C12H12CdCl2N2O2 (P-1): theory against experiment

### Volume
| source | value | notes |
|---|---|---|
| r2SCAN+rVV10 | 9.57 Å³/atom | calculated |
| measured | 10.04 Å³/atom | 297 K, diffraction |